First-principles data

Q: What does DFT (PBE) give for a neutral Co vacancy in Co4Al3Fe [Im-3m] (32-atom cell, from the pure elements)?
A: The E_form is 1.37 eV.

Task: estimate the DFT (PBEsol) result for neutral copper at an interstitial site in alpha-WO3 [P4/ncc] (32-atom supercell).
Answer: maximum host-atom displacement 0.330 Å

Q: What does WC give for the chalcopyrite MgSiAs2 (110) surface (thickness t = 12.6 Å)?
A: The valence band maximum below the vacuum level is 5.17 eV.

Task: estimate the optB88-vdW result for the (11-20) surface of HfOTe [P3m1] (5.3 Å film).
Answer: calculated E_gap 1.11 eV

Q: What does DFT (PBEsol) give for a neutral strontium-on-barium antisite defect in ordered Ba0.5Sr0.5GeO3 [P4/mmm] (40-atom supercell)?
A: The average outward breathing displacement of the defect's nearest neighbours is -0.045 Å and the maximum host-atom displacement is 0.059 Å.

Task: estimate the r2SCAN+D3(BJ) result for the ordered AlP0.5Sb0.5 (11-20) surface [P3m1] (thickness t = 8.2 Å).
Answer: electron affinity χ 3.84 eV

Q: What does PET-OMat-S (machine-learned potential) give for a sheet of InSbTeSe2?
A: The enthalpy of mixing from the two-dimensional end members InSbSe3 and InSbTe3 of the same structure type is 1.770 meV per atom.

Task: estimate the HSEsol result for α-quartz SiO2 [P3121].
Answer: calculated lowest direct bandgap 7.777 eV
Experimentally, SiO2 (P42/mnm) has an optical gap of 8.75 eV (single crystal, 290 K, optical absorption threshold).

Task: estimate the DFT (PBE) result for HfTaNb4N6 [Amm2].
Answer: DOS within ~0.4 eV of EF 0.276 states/eV per atom

Task: estimate the r2SCANh result for ordered Ba0.5Sr0.5HfO3 [Cmmm].
Answer: calculated largest Eg near the Fermi energy 5.009 eV and calculated gap between the highest occupied and lowest unoccupied levels 5.009 eV

Task: estimate the DFT-LDA result for a two-dimensional (2D) nanosheet of Sb2Se3 [Pnma] (layer count 2).
Answer: calculated lowest direct bandgap 0.781 eV
In experiments on bulk Sb2Se3 (orthorhombic, Pnma), the smallest direct gap is 1.17 eV (298 K).

Q: What does DFT (PBEsol) give for the (11-20) surface of HfWN2 [P-6m2] (7.4 Å film)?
A: The workfunction is 3.94 eV.